At the DFT (r2SCAN) level, TcSrO3 (No. 62) shows a mean atomic volume of 12.4 Å^3/atom.
According to DFT (r2SCAN), MgBaTe2 (No. 62) has a mean atomic volume of 35.5 Å^3/atom.
According to DFT (r2SCAN), Pt8PrP2 (No. 12) has a mean atomic volume of 16.4 Å^3/atom.
At the r2SCAN+rVV10 level, La4CO3 (No. 65) shows a mean atomic volume of 17.9 Å^3/atom.
At the DFT (r2SCAN) level, MgCuAgSiS4 (No. 7) shows a mean atomic volume of 20.1 Å^3/atom.
According to DFT (r2SCAN), TlAg5Mg6 (No. 123) has a mean atomic volume of 19.0 Å^3/atom.
According to DFT (r2SCAN), Ba4Ti3O10 (I4/mmm) has a mean atomic volume of 13.8 Å^3/atom.
At the DFT (r2SCAN) level, Sc2LaO4 (No. 63) shows a mean atomic volume of 12.7 Å^3/atom.
At the DFT (r2SCAN) level, Ni3Ti4 (No. 148) shows a mean atomic volume of 13.8 Å^3/atom.
According to DFT (r2SCAN), In7Y (No. 225) has a mean atomic volume of 25.7 Å^3/atom.
At the DFT (r2SCAN) level, Fe2HoB2 (No. 139) shows a mean atomic volume of 11.6 Å^3/atom.
According to DFT (r2SCAN), Ni2ErSi2 (No. 139) has a mean atomic volume of 14.5 Å^3/atom. In experiments on Ni2ErSi2 (I4/mmm), the volume is 14.84 Å³/atom (295 K, diffraction).
At the DFT (r2SCAN) level, Ga2PdLu (No. 63) shows a mean atomic volume of 17.6 Å^3/atom.
At the DFT (r2SCAN) level, Mg2BaLi10 (No. 69) shows a mean atomic volume of 25.4 Å^3/atom.
At the r2SCAN+rVV10 level, BaLi2Te2 (No. 164) shows a mean atomic volume of 31.0 Å^3/atom.
At the DFT (r2SCAN) level, Zr3C2H (No. 164) shows a mean atomic volume of 13.0 Å^3/atom.
At the DFT (r2SCAN) level, YPt5Al2 (I4/mmm) shows a mean atomic volume of 15.8 Å^3/atom.
At the DFT (r2SCAN) level, Sn3NiCa (No. 65) shows a mean atomic volume of 24.0 Å^3/atom.
At the hybrid DFT (HSE06) level, Mo2VO6 (No. 136) shows a mean atomic volume of 10.7 Å^3/atom.
At the DFT (r2SCAN) level, Sr3Pd3In (Cmcm) shows a mean atomic volume of 26.5 Å^3/atom.
At the DFT (r2SCAN) level, GdBiTe3 (R3m) shows a mean atomic volume of 36.2 Å^3/atom.
At the hybrid DFT (HSE06) level, Ga5AgS8 (No. 111) shows a mean atomic volume of 22.2 Å^3/atom.
At the r2SCAN+U level, AgFe2Mo3O12 (P-1) shows a mean atomic volume of 14.3 Å^3/atom.
According to r2SCAN+rVV10, BiSnLa (No. 63) has a mean atomic volume of 31.1 Å^3/atom.